compound  symmetry  case  experiment  theory  remark  result
C14 Mg2Y  P63/mmc  neutral Y-on-Mg antisite (site 1 of 2), 36-atom cell  -  DFT-r2SCAN  doubtful: the result may have an error that comes from the set-up or the analysis  average outward movement of the atoms coordinating the defect site 0.088 Å
ZnBe$_3$S$_2$Se$_2$  R3m  -  -  PET-OMat-S (machine-learned potential)  -  bulk modulus K 74 GPa
1T-tin diselenide  P$\bar{3}$m1  nanosheet, 2 layers  -  RPBE+D3  -  ionization potential 6.1 eV
SnSi3C4  P3m1  -  -  HSE06@PBE  -  calculated largest energy gap near the Fermi level 1.945 eV; calculated energy gap between occupied and unoccupied states 1.945 eV
TaVC$_2$  R$\bar{3}$m  (10$\bar{1}$0) slab, 5.2 Å film  -  DFT (LDA)  -  mean NN distance 1.951 Å; slab thickness between the outermost nuclei 4.199 Å; shortest interatomic distance 1.879 Å
BiInAg  Imm2  (100) slab, 6.4 Å film  -  DFT-r2SCAN  -  calculated E$_{gap}$ 0.0 eV
Ta2WRu  P4/mmm  -  -  DFT-PBEsol  -  N(E) within ~0.2 eV of E$_F$ 0.438 states/eV per atom; ⟨v$_F$⟩ 3.823 10⁵ m/s; Voigt–Reuss–Hill shear modulus 108.0 GPa; Young's modulus (Voigt–Reuss–Hill average) 285.9 GPa; single-crystal elastic constant C11 432.9 GPa; single-crystal elastic constant C12 208.3 GPa
yuanjiangite (SnAu)  -  -  volume 22.35 Å³/atom (diffraction)  DFT-r2SCAN  -  volume 23 Å^3/atom
Li2GaAlO4  C2/m  -  -  PBE+D3(BJ)  -  calculated minimum direct band gap 5.142 eV
TiWN$_2$  P$\bar{3}$m1  -  -  SevenNet-0 (machine-learned potential)  -  volume 10 Å^3/atom
BiSbTe$_3$  R3m  nanosheet, 3 layers  -  PBE+D3(BJ)  -  cleaving energy 0.5 J/m^2
rhombohedral chromium(III) chloride  -  nanosheet, 2 layers  -  DFT (LDA)  -  ionization potential 6.6 eV